* ordered Ga₀.₄Al₀.₆N (Imm2), under an applied pressure of 10 GPa: r2SCAN volume 10 A^3/atom
* Ga₅PAsSb₃ (R3m): r2SCAN+D4 volume 26 A^3/atom
* Re₂Al (I4/mmm): MS0 volume 14 A^3/atom
* La₆MnZnN₂ (I4/mmm): HSE06 (remark: doubtful) volume 26 A^3/atom
* TaZr₂Ge₆ (C222): r2SCAN+SOC volume 17 A^3/atom
* La₃Sn (I4/mmm): PBEsol volume 30 A^3/atom; vs expt.: La3Sn (Pm-3m): volume 33.65 Å³/atom (diffraction)
* BeCd₄Te₅ (I4̄), under an applied pressure of 2 GPa: r2SCAN volume 31 A^3/atom
* Al₃P₂As (I4̄m2), under an applied pressure of 2 GPa: PBEsol volume 21 A^3/atom
* Ag₂Zn₃ (P3̄m1): SOGGA volume 17 A^3/atom
* AlGa (P-6m2): WC volume 17 A^3/atom
* Sn₃Se₄Te₂ (P3̄m1), -1.6% axial strain in the [112̄0] direction: HSE06+D3(BJ) volume 26 A^3/atom
* SrTaP₂O₈ (C2/m), +1% (001) biaxial strain: PET-OMAD-S (machine-learned potential) volume 14 A^3/atom